Computed values

When bcc Fe in Im-3m (started as Fmmm) is calculated with revPBE, the magnetic moment is 2.19 μ_B/atom. In the lab, it shows a saturation moment per atom of 2.22 μB (ground state). We ran r2SCAN on YCr3Co4O12 in Im-3, #204 and found that its magnetic moment is 0.45 μ_B/atom. We ran PBE on Co2PtAl in Pmmm, #47 (biaxially strained by +0.8% in the (100) plane) and found that its magnetic moment is 0.65 μ_B/atom. When orthorhombic Ca3Mn2O7 in Cmc2_1, #36 is calculated with PBEsol, the magnetic moment is 0.50 μ_B/atom. We ran r2SCAN on MnFe4Co3 in Cmm2, #35 (biaxially strained by +1.5% in the (001) plane) and found that its magnetic moment is 2.46 μ_B/atom. We ran r2SCAN on FePtNi6 in P4/mmm (+3.38% shear strain between [100] and [001]) and found that its magnetic moment is 0.96 μ_B/atom. We ran PBE on TiAlCo4 in F-43m and found that its magnetic moment is 0.50 μ_B/atom. We ran LDA on VMn3O8 in Pmmm, #47 (biaxially strained by +1.5% in the (010) plane) and found that its magnetic moment is 0.29 μ_B/atom. We ran LDA on layered Li2MnO3 in C2/m (+1.5% biaxial strain in the (001) plane) and found that its magnetic moment is 0.00 μ_B/atom. We ran AM05 on CoRhAl2 in P4/mmm, #123 (cell parameters taken from CoNiAl2) and found that its magnetic moment is 0.04 μ_B/atom. We ran r2SCAN on LaMn5Co2O12 in C2/m, #12 and found that its magnetic moment is 1.25 μ_B/atom. We ran LDA on MoV3Se8 in C2/m, #12 (biaxially strained by -2.4% in the (001) plane) and found that its magnetic moment is 0.19 μ_B/atom. We ran rSCAN on FePt in Pm-3m (remark: not the ground state) and found that its magnetic moment is 1.81 μ_B/atom. As measured, FePt (P4/mmm) has a saturation moment per atom of 1.7 μB (magnetization). When Sr2ZrRuO6 in P4/mmm (started as P4/mmm) is calculated with PBE, the magnetic moment is 0.20 μ_B/atom. We ran rSCAN on rokühnite (H4FeO2Cl2) (remark: doubtful: it relaxed to a cell whose proportions differ from the given one's by over 8%) and found that its magnetic moment is 0.44 μ_B/atom. Experiment gives it a saturation moment per atom of 0.4722 μB (in a saturating field, 4 K, static-field magnetization). We ran PBE on Mn2Fe2Pt11Ge5 in R-3m, #166 and found that its magnetic moment is 0.75 μ_B/atom.